Q: What does HSE06@PBE give for tetragonal lead(II) zirconate (PbZrO3) in No. 99?
A: The calculated energy gap is 3.2 eV.

Q: What does DFT-PBE give for trigonal Ta2NbO6 in No. 164 (+1.2% isotropic strain within the (0001) plane)?
A: The lattice parameter a is 3.670 Å, the unit cell dimension c is 8.070 Å, the density is 9.715 g/cc, the ⟨dNN⟩ is 2.099 Å, the minimum first-shell coordination distance d_min of Ta is 2.027 Å and the first-shell Ta bond distance (max.) is 2.236 Å.

Q: What does SevenNet-l3i5 (machine-learned potential) give for tetragonal Fe2Sr2O5 in No. 123?
A: The volume is 13 A^3/atom.
Experiment gives Fe2Sr2O5 (Ima2) a volume of 13.57 Å³/atom (diffraction).

Task: estimate the DFT (r2SCAN) result for CaF2-type platinum dialuminide.
Answer: D(E) averaged from about 0.2 eV below to about 0.2 eV above EF 0.376 states/eV per atom, average Fermi velocity 10.41 10⁵ m/s, isotropic shear modulus μ (Hill approximation) 44.61 GPa, E_VRH 121.2 GPa, c11 192.8 GPa and c12 118.3 GPa

Task: estimate the DFT-PBE result for SnSiO4 in F-43m (remark: without LO-TO splitting).
Answer: maximum zone-center phonon frequency (no LO-TO splitting) 1061 cm^-1

Q: What does DFT-PBE give for hexagonal In3CoLu8 in No. 186?
A: The net magnetic moment μ is 0.0 Bohr magnetons per atom.

Task: estimate the RPBE result for orthorhombic Mo2VSi6 in No. 69 (-1.5% isotropic strain within the (100) plane).
Answer: calculated energy gap 0.0 eV

Task: estimate the PBE+D3(BJ) result for trigonal HfSSe in No. 156 (uniaxial strain ∥ [1-100]: +0.75%).
Answer: average transverse strain -0.130 %

Q: What does DFT-PBEsol give for In2Ga8As5Sb5 in Cm (-2% biaxial strain in the (001) plane)?
A: The calculated energy gap is 0.0 eV.

Task: estimate the DFT-PBEsol result for tetragonal Sn2LaRbO6 in No. 123 (+0.75% isotropic strain within the (100) plane).
Answer: total energy per atom referenced to zero strain 1.382 meV/atom and avg. in-plane stress (+ = tension) 2.386 GPa

Q: What does rVV10 give for rhombohedral GeBi2Te4 in No. 160?
A: The volume is 34 A^3/atom.
Experiment gives GeBi2Te4 (R-3m) a volume of 29.61 Å³/atom (diffraction).

Task: estimate the PET-MAD-S 1.6 (machine-learned potential) result for monoclinic MoSnSe4 in No. 10 (remark: doubtful: it includes the strain energy of another functional's geometry).
Answer: ΔHf -0.4 eV per atom

Q: What does DFT (LDA) give for a sheet of Zr2TiSe6?
A: The work function Φ is 5.5 eV.

Q: What does optB88-vdW give for trigonal Al2Co6NbHfTa2 in No. 156?
A: The D(E) averaged from about 0.4 eV below to about 0.4 eV above EF is 1.130 states/eV per atom.

Q: What does rigid-ion Morse (force field) give for orthorhombic ordered Ge0.75Si0.25O2 in No. 65 (+1% isotropic strain within the (001) plane)?
A: The volume is 9 A^3/atom.

Task: estimate the HSE06@PBE result for monoclinic ordered In0.25Ga0.625Al0.125N in No. 8 (+3% isotropic strain within the (100) plane).
Answer: calculated direct gap Eg,dir 2.213 eV